Computed values

YbHfWO6 (P4mm, tetragonal) by PBEsol (remark: 4f levels left out) -> density of states within about 0.2 eV of the Fermi level 0.690 states/eV per atom
Nb2MnSi6 (C222, orthorhombic) by PBE -> net moment 0.10 μB/atom
GeSi3 (P3m1), -1.6% uniaxial strain along [0001] by PBE0@PBE -> theoretical smallest direct gap 1.681 eV
ordered Ba0.5Sr0.25Ca0.25TiO3 (I4/mmm, tetragonal), biaxial ε∥ = +2%, (110) plane by r²SCAN+rVV10 -> volume 12.4 Å³/atom
Ba2HfZrO6 (P4/mmm) by HSE06 -> theoretical smallest direct gap 5.012 eV
VNb2TaO8 (Cmmm, orthorhombic) by r2SCAN (remark: doubtful: it includes the strain energy of another functional's geometry) -> energy of formation -2.91 eV/atom
NiFe (R-3m, rhombohedral) by LAK -> theoretical band gap 0.00 eV
Sr2LaTaO6 (P4/mmm, tetragonal) by MACE-MPA-0 (machine-learned potential) -> volume 16.5 Å³/atom
ScZrPt4 (F-43m, cubic) by PBE -> energy of formation -0.86 eV/atom
KHgCl3 (Pm-3m, cubic) by RPBE -> density of states within about 0.2 eV of the Fermi level 0.026 states/eV per atom
HfGe4SiN8 (R3m) by r2SCAN -> volume 10.3 Å³/atom
BN (boron nitride), nanosheet by HSE06@PBE -> theoretical smallest direct gap 6.113 eV
ordered K0.5Rb1.5NiO2 (Amm2, orthorhombic), biaxial ε∥ = -1.2%, (001) plane by HSE06 (remark: doubtful: it includes the strain energy of another functional's geometry) -> energy relative to the unstrained cell -0.813 meV/atom
MgCd2S2Se (P3m1), -0.8% biaxial strain in the (11-20) plane by PBEsol -> lattice constant a 4.128 Å, lattice constant c 10.05 Å, density 4.357 g/cm³, mean distance to the nearest neighbour 2.497 Å, shortest distance from Cd to its first shell of neighbours 2.516 Å, longest distance from Cd to its first shell of neighbours 2.623 Å
ordered Sn0.5Ge0.25Si0.25O2 (Cmm2, orthorhombic) by PBE -> mean electron mass 0.22 m_e
ordered SbOCl0.5Br0.5, nanosheet by PBEsol -> ionization energy 6.69 eV
ZnTiO3 (zinc metatitanate) (Pna21, orthorhombic), biaxial ε∥ = +1.5%, (001) plane by PBE -> volume 10.6 Å³/atom
BaAl2SnO6 (R32, rhombohedral) by PBEsol (remark: doubtful: the gap is so narrow that the bands may be inverted) -> hole mass (harmonic mean over directions) 1.144 m_e
SnSi2Ge3 (Imm2) by SevenNet-l3i5 (machine-learned potential) -> lowest optical phonon at the zone centre (negative if imaginary) 73.94 cm⁻¹
Mn6AlGaC2 (Fm-3m) by optB88-vdW -> net moment 0.77 μB/atom
In3Na5O4 (Pmm2), -0.5% uniaxial strain along [010] by r²SCAN+D3(BJ) (remark: doubtful) -> density of states within about 0.4 eV of the Fermi level 0.115 states/eV per atom
rock-salt CrN (Fm-3m) by PET-OMat-S (machine-learned potential) (remark: not the ground state) -> shear modulus (Hill average) 136.0 GPa, Young's modulus (Hill average) 332.9 GPa, elastic constant C11 453.0 GPa, elastic constant C12 74.49 GPa, elastic constant C44 108.8 GPa, Poisson's ratio (Hill average) 0.224; vs experimental value: Young's modulus 400 GPa (B1-NaCl); CrN (Fm-3m): C11 540 GPa (film, X-ray diffraction strain analysis of a polycrystalline coating), Poisson's ratio 0.22 (film)
MgZnZr2O6 (Cm) by r2SCAN (remark: doubtful) -> mean electron mass 1.69 m_e
Rb3BrI2 (P4/mmm, tetragonal), in the Cs3BrI2 lattice by PBEsol -> lowest optical phonon at the zone centre (negative if imaginary) 13.81 cm⁻¹, mean electronic relative permittivity 3.059